Calculated properties

At the PET-OMAD-S (machine-learned potential) level, Al2In4P3Sb2As in Cm shows a volume per atom of 26.6 Å³/atom.
According to r2SCAN+rVV10, GaBN2 in P-62m (at 2 GPa) has a ΔV/V of -4.327 %.
At the GLLB-SC level, a two-dimensional (2D) nanosheet of tin(II) sulfide (SnS) shows a computed energy gap of 2.37 eV.
According to DFT-LDA, Ni2CoCrB4 in Pm has a density of states within about 0.2 eV of the Fermi energy of 0.512 states/eV per atom.
At the PET-OMat-S (machine-learned potential) level, TiZrS4 in R-3m (at 10 GPa) shows a volume per atom of 16.3 Å³/atom.
At the DFT (PBE) level, Ir2Co3Si10 in R-3m (-2.4% biaxial strain in the (010) plane, other dimensions held) shows a density of states within about 0.4 eV of the Fermi energy of 0.308 states/eV per atom.
In experiments on Si2N2O (Cmc21), the density is 2.8 g/cm³ (theoretical (fully dense) density). At the DFT (PBEsol) level, disilicon dinitride oxide (Si2N2O) in Imm2 shows a ρ_calc of 2.749 g/cm^3, a mean nearest-neighbour distance of 1.671 Å, a unit-cell edge length a of 2.900 Å, a length of lattice vector b of 8.854 Å, a lattice parameter c of 4.713 Å and an average distance from the Si site to its 4 nearest neighbors of 1.707 Å.
At the HSE06@PBE level, tetragonal SrZrO3 in I4/mcm (+1.6% uniaxial strain along [001]) shows a computed direct gap E_g,dir of 5.528 eV.
According to PBE+D3, Sn6C5Ge in P3m1 (at 2 GPa) has a volume per atom of 17.9 Å³/atom.
At the RPBE level, FePtNi2 in Pmm2 shows a total magnetic moment per atom of 1.21 Bohr magnetons per atom.
At the rigid-ion Morse (force field) level, rhombohedral BTO in R3m (+2% biaxial strain in the (0001) plane, other dimensions held) (remark: doubtful) shows an elastic strain energy of 12.43 meV/atom and an average in-plane normal stress (+ tensile, − compressive) of 7.413 GPa.
At the DFT (PBE) level, ordered Sc0.5In0.5N in R-3m shows a bulk modulus B_0 of 179 GPa.
According to DFT (PBE), CoSn2 in I4/mcm (+3% biaxial strain in the (001) plane) (remark: without LO-TO splitting) has a maximum zone-center phonon frequency (no LO-TO splitting) of 205 cm⁻¹.
At the SevenNet-l3i5 (machine-learned potential) level, MnNaKF4 in I4mm shows a volume per atom of 16.3 Å³/atom.
Experiment gives SrAl4O7 (C2/c) a = 13.039, b = 9.011, c = 5.536 Å (crystal structure refinement, on the paper's own axes). Experiment gives SrAl4O7 (β, orthorhombic, Cmme) a density of 4.84 g/cm³ (single crystal, X-ray density, phase prepared at high pressure). According to DFT (PBEsol), SrAl4O7 in C2/c (-2.4% uniaxial strain along [100]) has a unit-cell edge length a of 12.78 Å, a length of lattice vector b of 9.105 Å, a lattice parameter c of 5.568 Å, a ρ_calc of 3.278 g/cm^3, a mean nearest-neighbour distance of 1.811 Å and a distance from oxygen to the closest atom in its first coordination shell of 1.731 Å.
According to DFT (PBEsol), AlGa2P3 in I-4m2 (-0.75% biaxial strain in the (001) plane) (remark: without LO-TO splitting) has a maximum zone-center phonon frequency (no LO-TO splitting) of 450 cm⁻¹.
According to DFT-LDA, Cu2InGaO5 in P63/mmc has a density of states within about 0.4 eV of the Fermi energy of 0.642 states/eV per atom and a maximum local spin moment of 0.000 μ_B.
At the DFT (PBE) level, ordered WGe0.25Si1.75 in Pm (+0.8% biaxial strain in the (001) plane) shows a volume per atom of 14.1 Å³/atom.
At the Stillinger-Weber (force field) level, ordered Cd0.5Zn0.5Se0.5Te0.5 in P3m1 (-4.5% uniaxial strain along [1-100], other dimensions held) (remark: without LO-TO splitting) shows a maximum zone-center phonon frequency (no LO-TO splitting) of 309 cm⁻¹.
At the DFT (PBE) level, Mg3S2Se in Immm shows a volume per atom of 19.2 Å³/atom.
At the SevenNet-l3i5 (machine-learned potential) level, ordered Cd3Sb1.5As0.5 in R-3m shows a volume per atom of 31.2 Å³/atom.
According to SevenNet-l3i5 (machine-learned potential), NbHfPb2O6 in R3m has a G_VRH of 51.45 GPa, a Hill-averaged Young's modulus of 136.5 GPa and a relative energy vs. the P4/mmm polymorph of 6.43 meV/atom.
Experiment gives GaPO4 (C2221) a volume of 13.89 Å³/atom (diffraction). At the DFT (PBE) level, cristobalite-type gallium orthophosphate in C2221 shows a volume per atom of 15.0 Å³/atom.
At the GW (G₀W₀@PBE) level, ordered In0.5Al0.5GaO3 in R3 shows a computed direct gap E_g,dir of 4.706 eV.